First-principles data

[r2SCANh] MgIn2S4 (magnesium thioindate) (Imma), with r2SCAN cell and atomic positions: theoretical band gap = 2.09 eV
[DFT (PBE)] antifluorite disodium sulfide (Fm-3m): lattice parameter along the a axis = 6.571 angstrom; vs experimental value: a = 6.539 Å (antifluorite)
[PBE+D3] green phase BaYb2CuO5: formation energy = -2.45 eV/atom
[DFT (PBE)] tetragonal lanthanum oxide chloride (P4/nmm): volume per atom = 19.9 Å3/atom; vs experimental value: volume = 19.47 Å³/atom (293 K, diffraction)
[hybrid DFT (HSE06)] corundum-type Ti2O3 (R-3c): m_spin(Ti) = 0.59 μB
[PBE+D3] chalcopyrite CdSnAs2 (I-42d): lattice parameter along the a axis = 6.133 angstrom, length of lattice vector c = 12.011 angstrom; vs experimental value: a = 6.093 Å
[DFT (PBEsol)] Ba2ZnV2O8 (P2_1/c): lattice parameter along the a axis = 7.862 angstrom, lattice constant b = 16.034 angstrom, length of lattice vector c = 6.137 angstrom
[DFT (r2SCAN)] natisite-type Li2TiGeO5: theoretical band gap = 4.11 eV
[PBE0] fluorite cadmium difluoride: ωTO(Γ) = 205 cm^-1; vs experimental value: zone-centre TO phonon = 202 cm⁻¹ (fluorite, infrared-active F1u mode)
[optB86b-vdW] rock-salt SrO (Fm-3m): ωTO(Γ) = 211 cm^-1; vs experimental value: zone-centre TO phonon = 231 cm⁻¹
[RPBE] cubic Laves phase TaCo2: m_spin(Co) = 0.43 μB
[vdW-DF3-opt2] BaV6O11 (P6_3/mmc): volume per atom = 10.4 Å3/atom
[vdW-DF-cx] vacancy-ordered double perovskite cesium hexabromostannate(IV) (Fm-3m): volume per atom = 34.9 Å3/atom
[PBE0] wurtzite-stannite copper cadmium germanium sulfide: volume per atom = 20.1 Å3/atom; vs experimental value: volume = 19.85 Å³/atom (diffraction)
[r2SCAN+D3] Ba6BiB3S12 (P21/c): lattice parameter along the a axis = 12.906 angstrom, lattice constant b = 21.126 angstrom, length of lattice vector c = 8.374 angstrom, angle β between lattice vectors a and c = 101.62 deg
[r2SCAN-L] B2 nickel monoaluminide: lattice parameter along the a axis = 2.870 angstrom; vs experimental value: a = 2.886 Å (CsCl type (B2))
[DFT (PBE)] Pb2NbO2(SeO3)2Cl (P2_1): formation energy = -1.44 eV/atom
[r2SCAN+rVV10] CoBr2 (cobalt dibromide) (P-3m1): lattice parameter along the a axis = 3.719 angstrom, length of lattice vector c = 6.061 angstrom; vs experimental value: a = 3.728 Å (CdI2 type)
[hybrid DFT (HSE06)] Ba5(BO3)3F (Pnma), with r2SCAN cell and atomic positions: theoretical Eg^dir = 5.68 eV; vs experimental value: optical gap = 5.3 eV (orthorhombic, Sr5(BO3)3F type, single crystal, 300 K, optical absorption)
[r2SCAN with independent particles and G0W0's gap, where absorption reaches 1 per μm] chalcopyrite zinc germanium diphosphide (I-42d), with r2SCAN cell and atomic positions (remark: by direct transitions alone, 0.44 eV above the indirect gap): theoretical optical (excitonic) gap = 2.43 eV; vs experimental value: band gap = 2.2 eV (chalcopyrite, 0 K, direct)
[DFT-LDA] L12 TaRh3: magnetization M = 0.00 μ_B/atom
[PBE0] HfB2O5 (P2_1/c): theoretical Eg^dir = 7.21 eV
[r2SCANh] BaZnF4 (barium zinc fluoride) (Cmc2_1) (remark: of the electrons alone, at long wavelengths): optical index n = 1.53, optical anisotropy Δn = 0.0302; vs experimental value: refractive index = 1.5155 (single crystal, middle principal value, along polar a axis (A21am setting))
[PBE+U] magnesiochromite (magnesium chromite): lattice parameter along the a axis = 8.433 angstrom; vs experimental value: a = 8.321 Å (spinel, quenched from 1300 C)